Calculated properties

* monoclinic Ta₂Mo [C2/m], (100)-oriented surface, 16.0 Å thick layer: DFT (r2SCAN) mean density of states in a window of roughly ±0.2 eV centred on EF 0.992 states/eV per atom
* RuAl8, (100) film, about 13 Å thick ({110} on the underlying cubic axes), with Co for the outermost Al: HISS magnetization M 0.48 μB per atom
* BaPdPb3 [Fmm2]: DFT (PBEsol) mean density of states in a window of roughly ±0.4 eV centred on EF 0.383 states/eV per atom
* monoclinic PtPd₃Ag₂ [P2₁/m], (100)-oriented surface, 7.9 Å thick layer: r²SCAN+SOC mean density of states in a window of roughly ±0.2 eV centred on EF 0.991 states/eV per atom
* In2MnZnF6 [Fm-3m], Ga substituting for Mn, 1 in 4: r²SCAN+rVV10 (remark: doubtful: the moment doesn't fit the electron count, so bands are partly filled on this k-mesh) calculated widest DOS gap near the Fermi level EF 2.356 eV, calculated occupied-unoccupied gap 0.000 eV
* hexagonal MgRuAs [P6̄2m], (101̄0)-oriented surface, 5.8 Å thick layer: PET-MAD-S 1.6 (machine-learned potential) surface energy 1.50 J/m^2
* Ba2CdSb2 [Cmc21], neutral Ba interstitial, 30-atom cell: DFT (r2SCAN) largest atomic shift in the host crystal 1.488 Å
* tr6-CaSi₂, neutral Ca vacancy (V_Ca), cell size N_atoms = 24: DFT (PBEsol) (remark: doubtful) mean density of states in a window of roughly ±0.4 eV centred on EF 0.204 states/eV per atom
* rhombohedral HfZrTaSe₆ [R3], nanosheet, 2-layer: r²SCAN+D3(BJ) energy of cleavage 0.40 J/m^2
* tetragonal Y₄InGa₃Al₈ [I4/mmm]: DFT (r2SCAN) formation enthalpy -0.46 eV atom⁻¹
* monoclinic Ca₂CrTaO₆ [C2/m], neutral Ca vacancy (V_Ca), cell size N_atoms = 40: DD-RSH-CAM (remark: not the ground state; doubtful: the result may owe much to the strain of another method's geometry) calculated widest DOS gap near the Fermi level EF 2.374 eV, calculated occupied-unoccupied gap 2.374 eV
* monoclinic Ba₂ThCu₂S₅ [C2/m], (010)-oriented surface, 4.1 Å thick layer: DFT (r2SCAN) calculated band gap 2.06 eV; vs experimental value: bulk Ba2ThCu2S5 (C2/m): band gap = 1.86 eV (single crystal, single-crystal optical measurement)
* rocksalt GaTe [Fm3̄m], (110)-oriented surface, 6.1 Å thick layer: DFT (r2SCAN) average nearest-neighbour interatomic distance 2.863 Å, z_max − z_min of the slab's atomic positions 4.048 Å, smallest interatomic separation 2.830 Å
* Hf2Zr7 [P-62m]: optPBE-vdW mean density of states in a window of roughly ±0.4 eV centred on EF 1.174 states/eV per atom
* BaPdGe₃, (100)-cut slab, roughly 9 angstroms thick: DFT (PBEsol) vacuum work function 3.77 eV
* PdCoO₂ delafossite, Rh-on-Pd substitution (Rh_Pd), doped with 14.3% rhodium: PBEsol+U mean density of states in a window of roughly ±0.4 eV centred on EF 0.253 states/eV per atom
* orthorhombic CaMg₃O₄ [Pmmm], N-on-O substitution (N_O) (site 2 of 3), 1-in-16 replacement: DFT (PBEsol) total spin moment ms of the cell 1 Bohr magnetons, largest on-site spin moment 0.620 Bohr magnetons
* CuHg2BS4 [I-4]: DFT (PBEsol) elastic stiffness c33 99.79 GPa, elastic stiffness c44 39.49 GPa, Poisson's ratio (Hill) 0.343, aggregate compressional wave velocity VP 4.304 km/s, polycrystalline transverse sound velocity 2.106 km/s, elastic Debye temperature θD 265.2 K
* monoclinic Ge₂Si₅ [C2/m], (100)-oriented surface, H-terminated 15.7 Å slab: MVS VBM depth below vacuum 4.89 eV
* tetragonal SrAg₃Ga [I4mm], neutral Ga vacancy (V_Ga), supercell size: 25 atoms, reference: pure elements: DFT (PBEsol) defect formation enthalpy ΔHf 0.12 eV
* orthorhombic ordered InP₀.₈₇₅As₀.₁₂₅ [Pmmm], Ru-on-In substitution (Ru_In) (site 1 of 4), 1-in-16 replacement: DFT (PBEsol) mean density of states in a window of roughly ±0.4 eV centred on EF 0.477 states/eV per atom
* orthorhombic Zr₂Zn₃ [Fdd2], (100)-oriented surface, 9.3 Å thick layer: DFT (r2SCAN) average nearest-neighbour interatomic distance 2.631 Å, z_max − z_min of the slab's atomic positions 8.429 Å, smallest interatomic separation 2.487 Å
* trigonal InAl₅N₅As [P3m1], neutral Al vacancy (V_Al) (site 4 of 5), supercell size: 36 atoms, reference: pure elements: TM (remark: doubtful: it includes the strain energy of another functional's geometry) defect formation enthalpy ΔHf 3.48 eV
* tetragonal YBiV₂O₈ [I4̄m2], (100)-oriented surface, 3.6 Å thick layer: r²SCAN+rVV10 E_vac − E_CBM 3.74 eV
* trigonal TaNbMo₂C₂ [P3m1], Zr-on-Ta substitution (Zr_Ta), 1-in-4 replacement: MACE-MPA-0 (machine-learned potential) ΔE_sub 0.02 eV
* TaNb2MoCo12 [I4mm], neutral Nb vacancy (site 2 of 2), 32-atom cell, from the pure elements: DFT (PBEsol) defect formation enthalpy ΔHf 4.06 eV
* monoclinic NbFeS₅ [P2₁/m]: r²SCAN+rVV10 (remark: doubtful) formation enthalpy -0.79 eV atom⁻¹
* LaGaSe2 [Cmcm], (001) surface, 8.4 Å film: DFT (r2SCAN) average nearest-neighbour interatomic distance 2.696 Å, z_max − z_min of the slab's atomic positions 6.829 Å, smallest interatomic separation 2.485 Å
* tetragonal TiAu₈ [I4/mmm]: MS-PBEl (remark: doubtful: it includes the strain energy of another functional's geometry) formation enthalpy -0.15 eV atom⁻¹
* wolframite-type NiMoO4 [P2/c], Cr substituting for Ni, 1 in 4: DFT (PBEsol) (remark: not the ground state) calculated occupied-unoccupied gap 0.000 eV
* orthorhombic HfZr₂N [Immm], (100)-oriented surface, 9.9 Å thick layer: hybrid DFT (HSE06) vacuum work function 2.69 eV
* tetragonal Ba₂Zn₃Ga₄Sn [P4̄m2], neutral Ga vacancy (V_Ga) (site 1 of 3), supercell size: 30 atoms, reference: pure elements: DFT (PBEsol) defect formation enthalpy ΔHf 1.16 eV